HISS run on tantalum disilicide (P4/nmm), using the TaGe2 cell parameters finished: theoretical Eg = 0.00 eV; vs experimental value: unstrained TaSi2 (P6422): band gap 0 eV (a metal, no gap)
LDA run on Cd2MgSSe2 (Immm) finished: theoretical Eg = 0.00 eV